First-principles data

lanthanum lutetium oxide (space group P-6m2) was studied in HSE06, where its calculated band gap equals 3.2 eV. When LaLuO3 (Pnma) is measured, the optical gap is 5.6 eV (at an unstated temperature, on a single crystal).